{"compound": "Si2GeSn", "space_group": "P-4m2", "system": "+1% biaxial strain in the (001) plane", "method": "LDA", "E_strain [meV/atom]": 1.788, "half-trace of the in-plane stress tensor (compression negative) [GPa]": 1.219}
{"compound": "Hg2MgS3", "space_group": "I-4m2", "method": "r²SCAN", "directional harmonic mean hole mass ⟨1/m_h*⟩⁻¹ [mₑ]": 0.295}
{"compound": "InAgTe2 chalcopyrite", "method": "PBEsol", "elastic stiffness c44 [GPa]": 20.19, "Γ-point frequency of the computational cell's topmost phonon branch [cm-1]": 165.1, "Poisson's ratio (Voigt–Reuss–Hill average)": 0.354, "longitudinal wave speed c_L in a polycrystal [km/s]": 3.259, "transverse sound velocity v_t of the polycrystalline aggregate [km/s]": 1.550, "elastic-constant Debye temperature T_D [K]": 161.9, "lab value": "longitudinal speed of sound 3.159 km/s (diamond-like, ceramic, ultrasonic resonance interference), transverse speed of sound 1.5 km/s (at room temperature, by ultrasonic pulse-echo, on a polycrystal), Debye temperature 155.9 K (extrapolated to 0 K)"}
{"compound": "Al3CuCo", "space_group": "P3m1", "method": "MACE-MPA-0 (machine-learned potential)", "bulk modulus B [GPa]": 135}
{"compound": "MoCoSi4", "space_group": "P4/mmm", "method": "PBEsol", "electrical resistivity at 300 K [μΩ cm]": 36}
{"compound": "wurtzite AlN", "space_group": "P63mc", "method": "PBEsol", "directional harmonic mean hole mass ⟨1/m_h*⟩⁻¹ [mₑ]": 0.651}
{"compound": "VHf2B6", "space_group": "R-3m", "method": "PBEsol", "longitudinal wave speed c_L in a polycrystal [km/s]": 7.830, "transverse sound velocity v_t of the polycrystalline aggregate [km/s]": 4.986, "elastic-constant Debye temperature T_D [K]": 780.8}
{"compound": "GeC", "space_group": "R-3m", "method": "PBEsol", "directional harmonic mean hole mass ⟨1/m_h*⟩⁻¹ [mₑ]": 0.300}
{"compound": "hexagonal Li3P", "system": "+1% biaxial strain in the (11-20) plane", "method": "PBE", "atomic volume [Å^3/atom]": 15, "lab value": "unstrained Li3P (P63/mmc): volume 14.63 Å³/atom (167 K, diffraction)"}
{"compound": "InBNSb", "space_group": "R3m", "method": "r²SCAN", "atomic volume [Å^3/atom]": 17}
{"compound": "Al3Ir", "space_group": "P63/mmc", "system": "-4.5% biaxial strain in the (0001) plane", "method": "r2SCAN+SOC", "atomic volume [Å^3/atom]": 14}
{"compound": "NbVCN", "space_group": "R3m", "system": "on the lattice of TiNbCN", "method": "LDA", "DOS within ~0.2 eV of E_F [states/eV per atom]": 0.440, "average Fermi velocity [10⁵ m/s]": 4.479}